Within DFT (PBEsol), monoclinic dicopper tin trisulfide (-1% axial strain in the [001] direction) is found to have a lattice constant a of 6.586 Å, a lattice constant b of 11.46 Å, a lattice constant c of 6.549 Å, a density of 4.864 g/cm³, a mean distance to the nearest neighbour of 2.291 Å and a shortest distance from S to its first shell of neighbours of 2.260 Å. As measured, Cu2SnS3 (Cc) has a = 6.653, b = 11.537, c = 6.665 Å (single crystal, single-crystal X-ray diffraction, on the paper's own axes). As measured, unstrained Cu2SnS3 (monoclinic, Cc) has a density of 4.708 g/cm³ (single crystal, X-ray density).
monoclinic Pb6STe5 in C2/m was studied in DFT (PBEsol), where its lattice constant a equals 23.31 Å, its lattice constant b equals 4.493 Å, its lattice constant c equals 7.779 Å, its density equals 8.273 g/cm³, its mean distance to the nearest neighbour equals 3.124 Å and its β of the conventional cell equals 109.5 °.
orthorhombic Pd2B in Pnnm (+2% axial strain in the [001] direction) was studied in r2SCAN meta-GGA, where its lattice constant a equals 4.686 Å, its lattice constant b equals 5.095 Å, its lattice constant c equals 3.209 Å, its density equals 9.693 g/cm³, its mean distance to the nearest neighbour equals 2.123 Å and its shortest distance from Pd to its first shell of neighbours equals 2.123 Å. Experiment gives Pd2B (Pnnm) a = 4.692, b = 5.127, c = 3.11 Å (diffraction, on the paper's own axes). Experiment gives unstrained Pd2B (anti-CaCl2 type, Pnnm) a density of 9.93 g/cm³ (calculated from lattice constants, X-ray).
rhombohedral germanium telluride (GeTe) in R-3m was studied in r²SCAN+rVV10, where its lattice constant a equals 4.015 Å, its lattice constant c equals 24.43 Å, its density equals 5.848 g/cm³ and its mean distance to the nearest neighbour equals 2.748 Å. Experimentally, GeTe (R3m) has a density of 6.17 g/cm³ (single crystal, 298 K).
rhombohedral Mg2Zn3Se4Te in R3m was studied in r2SCAN meta-GGA, where its lattice constant a equals 4.140 Å, its lattice constant c equals 51.32 Å, its density equals 4.501 g/cm³ and its mean distance to the nearest neighbour equals 2.504 Å.
L12 TiZn3 in Pm-3m was studied in DFT (PBEsol), where its lattice constant a equals 3.856 Å, its density equals 7.066 g/cm³, its mean distance to the nearest neighbour equals 2.727 Å and its mean distance from Zn to its 12 nearest neighbours equals 2.727 Å. Experimentally, it has a = 3.94 Å (cubic).
rhombohedral Ga3AlP2Sb2 in R3m (-2.4% axial strain in the [11-20] direction) was studied in r2SCAN meta-GGA, where its lattice constant a equals 4.111 Å, its lattice constant c equals 40.44 Å, its density equals 4.634 g/cm³, its mean distance to the nearest neighbour equals 2.451 Å, its shortest distance from Ga to its first shell of neighbours equals 2.368 Å and its longest distance from Ga to its first shell of neighbours equals 2.654 Å.
Within r2SCAN meta-GGA, tetragonal dizirconium silicide (Zr2Si) in I4/mcm (ε_biax = -0.8% in the (001) plane) is found to have a lattice constant a of 6.575 Å, a lattice constant c of 5.324 Å, a density of 6.075 g/cm³, a mean distance to the nearest neighbour of 2.763 Å, a shortest distance from Si to its first shell of neighbours of 2.662 Å and a longest distance from Si to its first shell of neighbours of 2.814 Å. Experimentally, unstrained Zr2Si (tetragonal, I4/mcm) has a = 6.612 Å and a density of 5.99 g/cm³ (theoretical density).
Within r2SCAN meta-GGA, tetragonal gold(I) chloride (AuCl) in I4_1/amd (ε_biax = -1.5% in the (001) plane) is found to have a lattice constant a of 6.805 Å, a lattice constant c of 8.734 Å, a density of 7.633 g/cm³ and a strain normal to the (001) plane of 1.276 %. When unstrained AuCl (I41/amd) is measured, the density is 7.8 g/cm³ (293 K, pycnometry). When unstrained AuCl (tetragonal, I41/amd) is measured, a = 6.743, c = 8.694 Å.
rhombohedral CdTl4P4S in R3m (external pressure of 1.5 GPa) was studied in r2SCAN meta-GGA, where its lattice constant a equals 4.222 Å, its lattice constant c equals 51.65 Å, its density equals 6.784 g/cm³, its mean distance to the nearest neighbour equals 2.567 Å, its shortest distance from S to its first shell of neighbours equals 2.592 Å and its longest distance from S to its first shell of neighbours equals 2.593 Å.
Within HSE06 hybrid DFT, trigonal In3AlAs4 in P3m1 (ε_biax = +0.75% in the (0001) plane) is found to have a lattice constant a of 4.265 Å, a lattice constant c of 13.88 Å, a density of 5.097 g/cm³, a mean distance to the nearest neighbour of 2.580 Å, a shortest distance from As to its first shell of neighbours of 2.468 Å and a longest distance from As to its first shell of neighbours of 2.658 Å.
Within r²SCAN+rVV10, monoclinic Pb2CdO2Cl2 in C2/m is found to have a lattice constant a of 12.29 Å, a lattice constant b of 3.808 Å, a lattice constant c of 7.676 Å, a density of 6.985 g/cm³, a mean distance to the nearest neighbour of 2.359 Å and a β of the conventional cell of 123.5 °. Measurements on it find a = 12.392, b = 3.804, c = 7.658 Å (on the paper's own axes).
Within r²SCAN+D3(BJ), rhombohedral SnTi2Se6 in R-3 is found to have a lattice constant a of 6.346 Å, a lattice constant c of 18.25 Å, a density of 5.388 g/cm³ and a mean distance to the nearest neighbour of 2.576 Å.
Within r2SCAN meta-GGA, rhombohedral CdZn3Se3Te in R3m is found to have a lattice constant a of 4.164 Å, a lattice constant c of 40.96 Å, a density of 5.451 g/cm³ and a mean distance to the nearest neighbour of 2.488 Å.
Within r2SCAN meta-GGA, trigonal Ga2AsSb in P3m1 (external pressure of 4 GPa) is found to have a lattice constant a of 4.083 Å, a lattice constant c of 13.48 Å, a density of 5.738 g/cm³, a mean distance to the nearest neighbour of 2.477 Å, a shortest distance from Sb to its first shell of neighbours of 2.548 Å and a longest distance from Sb to its first shell of neighbours of 2.610 Å.
Within DFT (PBEsol), monoclinic AuInTe4 in C2/m is found to have a lattice constant a of 12.90 Å, a lattice constant b of 4.219 Å, a lattice constant c of 7.282 Å, a density of 8.269 g/cm³, a mean distance to the nearest neighbour of 2.819 Å and a β of the conventional cell of 123.6 °.